Computed values

## hexagonal CaHgP (P-62m)
PBE+D3(BJ) results
remark: doubtful: it includes the strain energy of another functional's geometry
E<sub>form</sub>: -0.61 eV atom⁻¹

## trigonal PtTe<sub>2</sub> (P-3m1)
LDA results
remark: doubtful: it includes the strain energy of another functional's geometry
E<sub>form</sub>: -0.42 eV atom⁻¹
experiment: formation enthalpy = -81 kJ/mol (powder, 298.15 K, calorimetry)

## P-AuBr
PET-OMAD-S (machine-learned potential) results
remark: doubtful: it includes the strain energy of another functional's geometry
E<sub>form</sub>: -0.13 eV atom⁻¹
experiment: formation enthalpy = -14 kJ/mol, or -0.07255 eV/atom (powder, 298.15 K, evaluated thermochemical table)

## cubic AuGeSc (F-43m)
PBE+rVV10L results
remark: doubtful: it includes the strain energy of another functional's geometry
E<sub>form</sub>: -0.70 eV atom⁻¹

## tetragonal Pt<sub>2</sub>Si
PET-OMAD-S (machine-learned potential) results
remark: doubtful
E<sub>form</sub>: -0.75 eV atom⁻¹
experiment: formation enthalpy = -213 kJ/mol (298 K)

## HfTiC2 (R-3m)
LDA results
remark: doubtful: it includes the strain energy of another functional's geometry
E<sub>form</sub>: -1.00 eV atom⁻¹

## tetragonal BaP<sub>2</sub>Ru<sub>2</sub> (I4/mmm)
r²SCAN results
remark: doubtful: it includes the strain energy of another functional's geometry
E<sub>form</sub>: -1.07 eV atom⁻¹

## monoclinic Al<sub>3</sub>As<sub>2</sub>P (Cc)
revPBE results
remark: doubtful: it includes the strain energy of another functional's geometry
E<sub>form</sub>: -0.53 eV atom⁻¹

## galena (PbS)
revTPSS results
remark: doubtful: it includes the strain energy of another functional's geometry
E<sub>form</sub>: -0.56 eV atom⁻¹
experiment: formation enthalpy = -100.4 kJ/mol (298 K)

## trigonal GeSSe (P3m1), ultrathin sheet, number of layers: 1
MACE-MPA-0+D3(BJ) (machine-learned potential) results
E<sub>form</sub>: -0.15 eV atom⁻¹

## tetragonal GeHfO<sub>8</sub>SiZr (I-4)
PBEsol results
remark: doubtful: it includes the strain energy of another functional's geometry
E<sub>form</sub>: -2.90 eV atom⁻¹

## matlockite-type BaClH
PBE results
remark: doubtful: it includes the strain energy of another functional's geometry
E<sub>form</sub>: -1.62 eV atom⁻¹

## Cu3TaTe4 (P-43m)
PBEsol results
E<sub>form</sub>: -0.22 eV atom⁻¹

## orthorhombic CrGe<sub>2</sub>SSe<sub>2</sub> (Immm)
SCAN results
remark: doubtful: it includes the strain energy of another functional's geometry
E<sub>form</sub>: -0.34 eV atom⁻¹

## MoSeTe (R3m)
SevenNet-0+D3(BJ) (machine-learned potential) results
E<sub>form</sub>: -0.51 eV atom⁻¹

## wurtzite InN (P63mc)
PBEsol results
E<sub>form</sub>: -0.04 eV atom⁻¹
experiment: formation enthalpy = -17 kJ/mol, or -0.09 eV/atom